First-principles data

r²SCAN+D3(BJ) predicts that TiP-type HfP has a cell volume per atom of 17.7 A^3/atom.
As measured, bulk NbB (Cmcm) has a band gap of 0 eV (a metal, no gap). PBE gives a (001)-oriented surface of CrB-type NbB in Cmcm, #63 (7.9 Å film) a calculated band gap of 0.00 eV.
Measurements on the (111) surface of Cu2O (Pn-3m) find an ionisation energy of 5.78 eV ((111) face, 90 K, 6 eV laser photoemission). HSE06 predicts that a (111)-oriented surface of cuprite (Cu2O) (9.8 Å film) has an ionisation energy of 5.68 eV.
As measured, AgCl (Fm-3m) has a band gap of 3.3 eV (rock-salt, indirect). HSE06 gives rock-salt AgCl in Fm-3m, #225 a calculated band gap of 2.44 eV.
PBEsol gives a (11-20)-oriented surface of Ga3AsSb2 in P3m1, #156 (8.5 Å film) an average nearest-neighbour interatomic distance of 2.545 Å, a z_max − z_min of the slab's atomic positions of 7.151 Å and a shortest interatomic distance of 2.440 Å.
r2SCAN gives magnesium incorporated on the zinc sublattice (Mg_Zn) in ordered Cd0.5Zn0.5O in P3m1, #156 (11.1% Mg) (remark: doubtful) a doped-site bond distance d_avg, averaged over the 4 nearest neighbours of 2.007 Å.
LDA gives a (100)-oriented surface of matlockite (PbFCl) (6.0 Å film) an average nearest-neighbour interatomic distance of 2.560 Å, a z_max − z_min of the slab's atomic positions of 4.083 Å and a shortest interatomic distance of 2.300 Å.
r2SCAN gives a neutral scandium-site vacancy (V_Sc) (site 3 of 3) in Y2Sc3InN6 in Pm, #6 (36-atom cell, from the pure elements) (remark: doubtful: it includes the strain energy of another functional's geometry) a formation energy of 9.97 eV.
PBEsol predicts that a neutral germanium-site vacancy (V_Ge) (site 2 of 3) in Si2CGe in P3m1, #156 (36-atom cell, from the pure elements) (remark: doubtful) has a formation energy of -2.55 eV.
HSE06@PBE gives Cd3SeS2 in Cmc2_1, #36 a calculated band gap of 1.81 eV.
SevenNet-0 (machine-learned potential) predicts that platinum incorporated on the cobalt sublattice (Pt_Co) in Nb2MnCoSb2 in R3m, #160 (1 in 4) has a substitution energy of -0.30 eV.
rSCAN predicts that Al13Ge2P12As3 in Cm, #8 (close pair) has a calculated maximum gap around the Fermi energy of 1.188 eV and a calculated HOMO-LUMO gap of 0.000 eV.
MACE-MPA-0 (machine-learned potential) predicts that ZrTaWMoAl12 in Pmm2, #25 has a cell volume per atom of 15.4 A^3/atom.
SevenNet-0+D3(BJ) (machine-learned potential) gives ordered Sc0.6Al0.4N in C2/m, #12 a Voigt–Reuss–Hill shear modulus of 127.8 GPa and a Hill Young's modulus EH of 331.5 GPa.
HSE06@PBE gives a (100)-oriented surface of KMgBi in P4/nmm, #129 (7.3 Å film) an ionisation energy of 3.87 eV.
vdW-DF-C09 predicts that a (010)-oriented surface of AgAl3 in R-3m, #166 (5.8 Å film) (remark: doubtful: it includes the strain energy of another functional's geometry) has a surface formation energy of 1.27 J/m².
PBE0 predicts that lead incorporated on the indium sublattice (Pb_In) in InTe in P6_3/mmc, #194 (under -1.2% of biaxial strain in the (0001) plane, 1 in 16) (remark: doubtful) has a M_tot per cell of 0.495 Bohr magnetons and a highest spin moment of any atom of 0.083 Bohr magnetons.
PET-MAD-S 1.6 (machine-learned potential) predicts that the (11-20) surface of Hf5Zr in P-6m2 (7.9 Å film) has a surface formation energy of 2.05 J/m².
Experimentally, VO2 (P21/c) has a work function of 4.81 eV. PBEsol gives a (100)-oriented surface of VO2(R) (9.1 Å film) an electron work function of 5.76 eV.
Experiment gives FeI2 (P-3m1) an ordered moment of 3.7 μB (for Fe). r²SCAN+rVV10 predicts that FeI2 in P-3m1, #164 (remark: not the ground state) has a mean density of states in a window of roughly ±0.2 eV centred on EF of 0.886 states/eV per atom, a Fermi velocity averaged over the Fermi surface of 1.407 10⁵ m/s, a spin polarization around the Fermi energy of -100 % and a highest spin moment of any atom of 3.505 Bohr magnetons.
HSE06@PBE gives the (10-11) surface of Li6TeO6 in R-3 (5.0 Å film) an E_vac − E_CBM of 1.77 eV.
SevenNet-0 (machine-learned potential) predicts that phosphorus incorporated on the carbon sublattice (P_C) in Zr3CN2 in P-1, #2 (1 in 4) has a substitution energy of 0.70 eV.
PBEsol gives a neutral palladium-on-zirconium antisite (Pd_Zr) (10-fold site) in Zr2PdNiSn2 in R3m, #160 (24-atom cell, from the pure elements) a formation energy of 3.29 eV.
As measured, InSe (phase not stated) has a formation enthalpy of -120 kJ/mol. PET-OMat-S+D3(BJ) (machine-learned potential) gives epsilon-InSe in P-6m2 a ΔHf of -0.49 eV atom⁻¹.